Simulation summary

compound	space group	system	functional	remark	result	experiment
(312) AlOs₄TaTiSc surface	P4/mmm, No. 123	-	DFT-r2SCAN	-	surface energy γ 3.1 J m⁻²	-
niobium monoboride	I4₁/amd, No. 141	-	DFT-r2SCAN	-	crystallographic density Dx 7.54 g cm⁻³; energy above the lowest-energy combination of other phases 22 meV/atom; E_coh 7.14 eV atom⁻¹; DOS(EF) 0.27 per eV per atom	NbB (δ, orthorhombic, Cmcm): density 7.57 g/cm³ (theoretical density from lattice)
Ta3Si2	I-42m	-	DFT-r2SCAN	-	magnetic moment 0.0 μ_B/atom	-
(100) TaRaO₃ surface	Pm-3m, No. 221	-	r2SCAN+rVV10	-	work function 1.9 eV	-
(001) InCo₈Mg₃B₈ surface	P-1, No. 2	slab: large	RPBE	-	Ead of C using RPBE 2.95 eV; Ead of O using RPBE -1.23 eV; ΔE_C* − ΔE_O* (RPBE) 4.18 eV	-
MgSn2S3	Pnma	-	DFT-HSE06	-	volume 26 Å^3/atom	-
HoErReB6	Pbam	-	r2SCAN+rVV10	4f moments left out	magnetic moment 0.0 μ_B/atom	-
SnPbSb₂Te₂	P3m1, No. 156	-	r2SCAN+rVV10	-	crystallographic density Dx 6.98 g cm⁻³; energy above the lowest-energy combination of other phases 36 meV/atom; E_coh 3.06 eV atom⁻¹	-
Ca3Ir2	R-3	compare: mixture	PBEsol against the same mixture relaxed again	-	E(compound) − E(competing-phase mixture) in PBEsol 191 meV/atom	-
tristrontium silicate	I4/mcm, No. 140	-	DFT-r2SCAN	-	volume 14 Å^3/atom	Sr3SiO5 (P4/ncc): volume 14.44 Å³/atom (diffraction)
Ga2Sb4O9	P-421c	-	r2SCAN+rVV10	-	formation energy per atom -1.6 eV atom⁻¹	-
PaMnSi	Pnma	-	DFT-r2SCAN	-	volume 18 Å^3/atom	-
Zr₂YO₅Cl	P2₁/c, No. 14	-	DFT-HSE06	-	calculated minimum direct band gap 5.37 eV	-
Al₃CdLiAs₄	P-43m, No. 215	-	DD-RSH-CAM with spin-orbit coupling	-	calculated Eg^dir − Eg (DD-RSH-CAM) 0.00 eV	-
Sn₅Al₃Ir₈Ta₈Li₃	Pmm2, No. 25	-	DFT-PBEsol	-	calculated band-gap energy 0.6 eV	-
GaNiSi	P4/mbm, No. 127	-	DFT-r2SCAN	-	formation energy per atom -0.2 eV atom⁻¹	-
ordered Ba₀.₅Sr₀.₅TiO₃	I4mm, No. 107	-	DFT-r2SCAN	-	volume 12 Å^3/atom	-
Gd3IrTe2	P21/m	-	r2SCAN+rVV10	-	magnetic moment 1.2 μ_B/atom	-
BeZnSi₂N₄	I-4, No. 82	-	DFT-HSE06	-	magnetic moment 0.0 μ_B/atom	-
UTh₂Gd₂O₁₀	R-3m, No. 166	-	DFT-r2SCAN	-	B0 183 GPa	-
Ir₄Pt₂PbNaKB₇N₇Te₁₂	P3, No. 143	-	r2SCAN+rVV10	-	volume 22 Å^3/atom	-
InReFe₂	Cmcm, No. 63	-	DFT-r2SCAN	-	crystallographic density Dx 10.71 g cm⁻³; energy above the lowest-energy combination of other phases 48 meV/atom; E_coh 4.77 eV atom⁻¹; DOS(EF) 0.55 per eV per atom	-
(101) GaFe₂ surface	Pnma, No. 62	-	DFT-r2SCAN	-	work function 4.5 eV	-
MgBe2Cl6	Fdd2	-	DFT-r2SCAN	-	elastic shear modulus 6 GPa; Young's modulus (Y) 16 GPa	-